Crystal	Symmetry	Theory	Theoretical band-gap energy [eV]	experiment
Te	I4/mmm	r2SCAN+rVV10	0.00	Te (helical chains): band gap 0.33 eV
rhombohedral tungsten hexaiodide (WI6)	R-3	r2SCAN+rVV10	0.00	-
triclinic Ge2 Sb1 Se6 Tl1	P1	r2SCAN+rVV10	1.43	-
trigonal Ag2 Ba2 O1	P-3m1	DFT-r2SCAN	0.14	-
trigonal Cs6 O2 Te1	P-31m	DFT-HSE06	2.52	-
trigonal Ge2 Se3 Sr1	P-3m1	DFT-HSE06	1.28	-
Zn(OH)I	Cc	r2SCAN+rVV10	3.47	-
orthorhombic F2 S3 Si1 Sr2	Pnma	DFT-HSE06	4.48	-
monoclinic N2 Na1 Nb1	Cm	DFT-HSE06	2.35	-
LaF3	P63cm	DFT-HSE06	9.78	LaF3 (P-3c1): band gap 9.7 eV
Ca2TiO4	P21/c	DD-r2SCANH	4.63	-
hexagonal La1 P3 Zn3	P63/mmc	DFT-HSE06	0.64	band gap 0.4 eV (hexagonal ScAl3C3-type, powder, UV-Vis diffuse reflectance)
carobbiite (potassium fluoride)	-	DD-r2SCANH	12.25	band gap 11.0 eV (NaCl structure, approximate value)
tetragonal Cs1 Fe1 O2	I-42d	r2SCAN+U	3.68	-
rhombohedral C2 Co1 Na1 O6	R-3c	DFT-HSE06	4.24	-
BaTiPoO6	P312	DFT-HSE06	2.85	-